{"formula": "Rb2PbCd2Te4", "sg": "C2/m", "xc": "r2SCAN+rVV10", "volume per atom [Å³/atom]": 36.3}
{"formula": "In₄AsPSb₂", "sg": "#8", "xc": "r2SCAN meta-GGA", "volume per atom [Å³/atom]": 30.9}
{"formula": "Ca2Sn2SiP", "sg": "P4mm", "xc": "optB88-vdW", "volume per atom [Å³/atom]": 27.4}
{"formula": "In₃GaP₂As₂", "sg": "#38", "xc": "AM05", "volume per atom [Å³/atom]": 25.5}
{"formula": "CsH₂As", "sg": "#5", "xc": "r2SCAN+D3(BJ)", "volume per atom [Å³/atom]": 23.2}
{"formula": "NbRuCuAl", "sg": "#216", "xc": "r2SCAN meta-GGA", "volume per atom [Å³/atom]": 14.4}
{"formula": "Ga2AlB2Sb5", "sg": "R3m", "xc": "DFT-LDA", "volume per atom [Å³/atom]": 23.7}
{"formula": "Ta₂MoB₄", "sg": "#71", "xc": "HSE06 hybrid DFT", "volume per atom [Å³/atom]": 10.0}
{"formula": "Sr₄BiMoH₄", "sg": "#65", "xc": "HISS", "volume per atom [Å³/atom]": 23.6}
{"formula": "Ru₂GaAl", "sg": "#225", "xc": "PET-OMAD-S (machine-learned potential)", "volume per atom [Å³/atom]": 13.2}
{"formula": "CaZn₂PI₃", "sg": "#6", "xc": "DFT-LDA", "volume per atom [Å³/atom]": 30.4}
{"formula": "YZrSn₄", "sg": "#216", "xc": "AM05", "volume per atom [Å³/atom]": 25.2}
{"formula": "ScRhZnAu", "sg": "Pmmm", "xc": "DFT (PBEsol)", "volume per atom [Å³/atom]": 15.6}
{"formula": "In₂GaAlP₄", "sg": "#156", "case": "at 6 GPa", "xc": "HSE06 hybrid DFT", "volume per atom [Å³/atom]": 21.5}
{"formula": "RuRhCdSn", "sg": "#216", "xc": "SOGGA11", "volume per atom [Å³/atom]": 16.9}
{"formula": "Ga2InNSb2", "sg": "Imm2", "xc": "r2SCAN+SOC", "volume per atom [Å³/atom]": 23.5}
{"formula": "MgZnO₂", "sg": "#65", "case": "+1% (001) biaxial strain", "xc": "r2SCAN meta-GGA", "volume per atom [Å³/atom]": 12.5}
{"formula": "InAl₃AsSb₃", "sg": "#8", "case": "at 2 GPa", "xc": "DFT (PBEsol)", "volume per atom [Å³/atom]": 27.8}
{"formula": "paramontroseite VO₂", "case": "-1.2% (010) biaxial strain", "experiment": "unstrained VO2 (Pnma): volume = 11.21 Å³/atom (diffraction)", "xc": "r2SCAN+rVV10", "volume per atom [Å³/atom]": 10.1}
{"formula": "BaAu3In", "sg": "I4mm", "xc": "DFT (PBEsol)", "volume per atom [Å³/atom]": 24.8}
{"formula": "Ta2CrIr", "sg": "P4/mmm", "xc": "DFT-LDA", "volume per atom [Å³/atom]": 14.7}
{"formula": "Th3P4-type Zr₃N₄", "case": "+0.5% (110) biaxial strain", "experiment": "unstrained Zr3N4 (I-43d): volume = 10.94 Å³/atom (diffraction)", "xc": "DFT (PBEsol)", "volume per atom [Å³/atom]": 10.8}
{"formula": "Na₄CuI₅", "sg": "#71", "xc": "DFT (PBEsol)", "volume per atom [Å³/atom]": 30.2}
{"formula": "Al₆Si₅", "sg": "#167", "case": "-1.6% (0001) biaxial strain", "xc": "r2SCAN+D3(BJ)-ATM", "volume per atom [Å³/atom]": 18.6}
{"formula": "V₃Mn₆AlGa₂", "sg": "#71", "xc": "DFT (PBEsol)", "remark": "doubtful", "volume per atom [Å³/atom]": 11.8}
{"formula": "Bi₄Se₃", "sg": "#166", "xc": "r2SCAN+D4", "volume per atom [Å³/atom]": 31.1}
{"formula": "MoSi2-type Zr₂Pd", "sg": "#139", "experiment": "volume = 19.87 Å³/atom (diffraction)", "xc": "EAM (force field)", "volume per atom [Å³/atom]": 21.0}
{"formula": "M-type LuTaO₄", "sg": "#15", "case": "-0.8% (001) biaxial strain", "experiment": "unstrained LuTaO4 (P2/c): volume = 11.92 Å³/atom (diffraction)", "xc": "r2SCAN meta-GGA", "volume per atom [Å³/atom]": 11.7}
{"formula": "BaMgAg2Al", "sg": "Imm2", "xc": "DFT (PBEsol)", "volume per atom [Å³/atom]": 24.2}
{"formula": "ZnAlAsO", "sg": "#29", "xc": "optPBE-vdW", "volume per atom [Å³/atom]": 17.3}
{"formula": "Ga₂Al₂PSb₂As", "sg": "#5", "xc": "PET-OMat-S (machine-learned potential)", "volume per atom [Å³/atom]": 25.9}
{"formula": "Cu₂HgSnTe₄", "sg": "#121", "xc": "r2SCAN0", "volume per atom [Å³/atom]": 29.9}